Simulation summary

At the DFT-PBE level, the (001) surface of eta-AuSn4 in Ccce (9.7 Å film) shows a calculated electronic band gap of 0.00 eV.
According to HSE06+D3(BJ), KZnBi in P4/nmm has a calculated electronic band gap of 0.00 eV.
At the HSE06@PBE level, the (001) surface of PbF2 in P41212 (6.0 Å film) shows a calculated electronic band gap of 5.40 eV. Experimentally, bulk PbF2 (Fm-3m) has a band gap of 5.84 eV (298 K, reflectance).
At the DFT-PBE level, the (10-10) surface of WN in P63mc (5.0 Å film) shows a calculated electronic band gap of 0.00 eV.
At the DFT-PBE level, FeAl (iron monoaluminide) in R$\bar{3}$m shows a calculated electronic band gap of 0.00 eV. When FeAl (Pm-3m) is measured, the band gap is 0 eV (metallic, no gap).
At the PBE+D3 level, a (010)-oriented surface of CdHgZn$_{2}$S$_{4}$ in Cm (d$_{slab}$ = 9.9 Å) shows a calculated electronic band gap of 1.66 eV.
At the DFT-PBE level, a freestanding sheet of Bi$_{3}$Sb$_{3}$Se$_{5}$S$_{4}$ shows a calculated electronic band gap of 0.63 eV.
At the DFT-PBEsol level, a (001)-oriented surface of Li$_{2}$Pt$_{3}$B in P4$_{3}$32 (d$_{slab}$ = 6.8 Å) shows a calculated electronic band gap of 0.00 eV. Measurements on bulk Li2Pt3B (P4332) find a band gap of 0 eV (a metal, no gap).
At the HSEsol level, In$_{2}$GaAs$_{3}$ in I$\bar{4}$m2 shows a calculated electronic band gap of 0.52 eV.
At the DFT-PBEsol level, a (010) film of Ta2O5 (about 13 Å thick) shows a calculated electronic band gap of 0.91 eV.
At the DFT (LDA) level, the (100) surface of Ca3GaAl2Sb in Imm2 (10.8 Å film) shows a calculated electronic band gap of 0.00 eV.
At the HSE06@PBE level, CsKH$_{2}$F$_{4}$ in I422 shows a calculated electronic band gap of 8.67 eV.
According to DFT-PBEsol, ordered CdSe$_{0.25}$Te$_{0.75}$ in Cm has a calculated electronic band gap of 0.35 eV.
According to mBJ, SnHfN$_{2}$ in Ima2 has a calculated electronic band gap of 1.89 eV.
At the DFT-PBE level, LuScSi$_{2}$O$_{7}$ in C2 shows a calculated electronic band gap of 4.65 eV.
At the rSCAN level, h-gallium telluride shows a calculated electronic band gap of 0.36 eV. When GaTe (P63/mmc) is measured, the smallest direct gap is 1.45 eV (film, optical transmission).